DFT results

## Mg3N2 [P6_3/mmc]
HSE06 results
calculated smallest direct gap: 2.534 eV
measured: Mg3N2 (Ia-3): band gap = 2.8 eV

## (100)-oriented Rb2TiCl4Br2 surface [I4/mmm], slab thickness = 7.1 Å
HISS results
calculated smallest direct gap: 3.865 eV

## (11-20)-oriented rhombohedral BaCeO3 surface, slab thickness = 6.2 Å
PBEsol results
calculated smallest direct gap: 2.248 eV
measured: bulk BaCeO3 (Pnma): optical gap = 3.1 eV (powder, onset of absorption edge, air-annealed, optical transmission)

## HfSe [I4_1md]
HSE06 results
calculated smallest direct gap: 0.266 eV

## ZrTaN3 [Pnma], (100) surface, 5.7 Å film
HSE06 results
calculated smallest direct gap: 2.269 eV

## CaHgBr2 [R-3m], (11-20) surface, 10.4 Å film
HSE06 results
remark: doubtful: the result may owe much to the strain of another method's geometry
calculated smallest direct gap: 3.059 eV

## ordered WS1.5Te0.5 [Cm], nanosheet, 1-layer
r²SCAN+D3(BJ)-ATM+SOC results
calculated smallest direct gap: 1.429 eV

## Cs3VO2S2 [Imm2]
HISS results
calculated smallest direct gap: 3.849 eV

## (110)-oriented cubic ZnO2 surface, slab thickness = 5.2 Å
mTASK results
calculated smallest direct gap: 2.812 eV

## (010)-oriented Sc3AsTe3 surface [P2_1/m], slab thickness = 9.9 Å
r²SCAN+SOC results
calculated smallest direct gap: 0.312 eV

## InNbO4 [C2/m], (110) surface, 11.1 Å film
HSE06 results
calculated smallest direct gap: 5.008 eV

## (100)-oriented AgCd2AlO4 surface [I-42m], slab thickness = 7.6 Å
HSE06 results
calculated smallest direct gap: 1.676 eV